aluminum arsenide (AlAs) (space group P42/mnm) by DFT-LDA => V/N 23.6 Å3/atom [lab value: AlAs (F-43m): volume = 22.67 Å³/atom (diffraction)]
vanadium monoselenide (VSe) (space group P63/mmc), -1% uniaxial strain along [0001] by r2SCAN-L (remark: not the ground state) => V/N 18.8 Å3/atom [lab value: unstrained VSe (P63/mmc): volume = 16.59 Å³/atom (diffraction)]
Hf2PdPt3 (space group P4mm) by GGA-PBEsol => V/N 16.8 Å3/atom
Zr2Te3SeCl4 (space group Cm) by HSE06 hybrid DFT => V/N 32.2 Å3/atom
Hf2TaSn (space group Cmcm) by MS0 => V/N 19.9 Å3/atom
HgSbP (space group R3m) by GGA-PBEsol => V/N 24.8 Å3/atom
Ga5As4Sb (space group R3m) by DFT-LDA => V/N 23.2 Å3/atom
TeSeO6 (space group R-3) by rev-vdW-DF2 => V/N 11.1 Å3/atom
Cr6Al2GaC3 (space group C2/m) by MS-PBEl (remark: doubtful) => V/N 11.3 Å3/atom
V4W (space group R-3m) by rMS-RPBEl => V/N 13.8 Å3/atom
In2GaAlP3Sb (space group Cm) by HISS => V/N 24.6 Å3/atom
YSc2InN (space group P4/mmm) by HSE06 hybrid DFT => V/N 19.2 Å3/atom
Ga3BP4 (space group R3m), at 5 GPa by MACE-MPA-0 (machine-learned potential) => V/N 17.6 Å3/atom
HgSc2Se2Te2 (space group C2) by N12 => V/N 32.9 Å3/atom
W3Cr (space group Cmmm) by HSE06 hybrid DFT => V/N 14.8 Å3/atom
VRuSi (space group I4mm) by GGA-PBEsol => V/N 12.5 Å3/atom
RbCaSbI6 (space group P312) by optB86b-vdW => V/N 46.0 Å3/atom
Na2ThAs2 (space group P-3m1), -1.2% biaxial strain in the (11-20) plane by HSE06 hybrid DFT => V/N 25.9 Å3/atom
WMoS4 (space group P-6m2), +1.5% biaxial strain in the (0001) plane by vdW-DF3-opt2 => V/N 18.2 Å3/atom
VPt (space group Cmmm) by GGA-PBEsol => V/N 13.9 Å3/atom [lab value: VPt (P4/mmm): volume = 14.08 Å³/atom (diffraction)]
ZrPt8 (space group I4/mmm) by HSE06 hybrid DFT => V/N 15.6 Å3/atom
TiNi2 (space group Cmcm), +2% uniaxial strain along [010] by SevenNet-0 (machine-learned potential) => V/N 12.3 Å3/atom
VRu3 (space group Pm-3m) by GGA-PBEsol => V/N 13.3 Å3/atom
InAlS2 (space group C2/c) by GGA-PBEsol => V/N 23.3 Å3/atom
Na2LiRhCl6 (space group R3), +0.8% uniaxial strain along [0001] by MACE-MPA-0 (machine-learned potential) => V/N 25.0 Å3/atom
Na2LiVS2Se2 (space group P2) by vdW-DF2 => V/N 36.6 Å3/atom
Zn3TiRh4 (space group P4/mmm) by PET-OMAD-S (machine-learned potential) => V/N 13.3 Å3/atom
SnGe2Si5 (space group P-42m), +1% uniaxial strain along [001] by r2SCAN meta-GGA => V/N 22.5 Å3/atom
HgI2Cl (space group P1) by r2SCAN+D3(BJ) => V/N 36.8 Å3/atom
lanthanum nitride (LaN) (space group F-43m) by PET-MAD-S 1.6 (machine-learned potential) => V/N 21.5 Å3/atom [lab value: LaN (Fm-3m): volume = 18.62 Å³/atom (diffraction)]
Ga2Al4N5P (space group P3m1) by DFT-LDA => V/N 11.8 Å3/atom
InAu2Al (space group P4/mmm) by r2SCAN meta-GGA => V/N 18.3 Å3/atom